DFT results

At the GGA-PBEsol level, orthorhombic V3B4 (#71) shows a volume of 8.3 Å³ per atom. In experiments on it, the volume is 8.62 Å³/atom (295 K, diffraction).
At the GGA-PBEsol level, monoclinic ordered Hg0.4Cd0.6 (#12) shows a density of states within about 0.2 eV of the Fermi level of 0.298 states/eV per atom.
At the TPSS level, rhombohedral Ta4Mo (#166) (+0.75% [11-20] uniaxial strain) shows a computed band gap of 0.00 eV.
According to HSE, SrYScTe4 (P2/m) (+1.6% biaxial strain in the (001) plane) has a computed smallest direct gap of 1.376 eV, an energy relative to the unstrained cell of 3.820 meV/atom and a mean in-plane stress, positive in tension of 1.044 GPa.
At the PET-MAD-S 1.6+D3(BJ) (machine-learned potential) level, hexagonal Y3CuSnS7 (#173) (ε_biax = +2% in the (0001) plane) shows an energy relative to the unstrained cell of 4.940 meV/atom and a mean in-plane stress, positive in tension of 1.807 GPa.
According to r²SCAN, tetragonal RbNa2CuS2 (#139) has a volume of 27.0 Å³ per atom.
According to r2SCAN+D3(BJ), rhombohedral Sn3TeSe8 (#166) (shear strain of +1.5% between the [11-20] and [0001] directions) has a lowest optical phonon at the zone centre (negative if imaginary) of 55.75 cm⁻¹.
According to SCAN+rVV10, orthorhombic ordered AlP0.25As0.75 (#38) has a computed band gap of 1.56 eV.
At the LDA level, Ni4AlGe3 (Im-3m) shows a bulk modulus of 171 GPa.
At the r²SCAN level, orthorhombic K2Se (#62) shows a volume of 34.1 Å³ per atom. Measurements on K2Se (Fm-3m) find a volume of 37.69 Å³/atom (diffraction).
According to HSE, monoclinic Ta2Ru2PtCo3 (#12) has a formation energy of -0.12 eV per atom.
According to LAK, tetragonal CoInSn4 (#123) (same cell size and shape as CoAuSn4) (remark: doubtful) has a density of states within about 0.2 eV of the Fermi level of 0.518 states/eV per atom.
At the r²SCAN level, MoPd3Zn2 (P4/mmm) shows a volume of 14.2 Å³ per atom.
According to GGA-PBEsol, Y3LuB4 (Cm) has a bulk modulus of 72 GPa.
At the r²SCAN level, orthorhombic Sc2Ni2Pb (#71) (remark: without LO-TO splitting) shows a highest zone-center phonon frequency of 260 cm⁻¹.
At the HSE level, tetragonal W2RuNi (#139) shows a formation energy of 0.06 eV per atom.
At the r2SCAN+D4 level, Ba2ZnF6 (P-3m1) shows a volume of 14.4 Å³ per atom.
At the HSE level, half-Heusler TiPtGe (#216) ((110)-plane biaxial strain: +3%, cell clamped out of plane) shows a computed smallest direct gap of 2.294 eV.
At the LDA level, rhombohedral ZrTi2Se6 (#148) shows a density of states within about 0.2 eV of the Fermi level of 0.273 states/eV per atom.
At the r²SCAN level, cubic BaRaZrSnO6 (#216) (remark: doubtful) shows a hole mass (harmonic mean over directions) of 1.274 m_e.
At the r2SCAN+D4 level, RbCaH2F (P4/mmm) (+1.6% uniaxial strain along [100]) shows a static dielectric constant of 10.6.
At the HISS level, monoclinic ordered In0.5Ga0.5S0.25Te0.75 (#6) shows a computed band gap of 1.21 eV.
At the SevenNet-0+D3(BJ) (machine-learned potential) level, monoclinic Sc2AsPSe8 (#5) shows a lowest optical phonon at the zone centre (negative if imaginary) of 33.42 cm⁻¹.
According to WC, Cd3ZnS4 (P-43m) (at 6 GPa) has a volume of 21.5 Å³ per atom.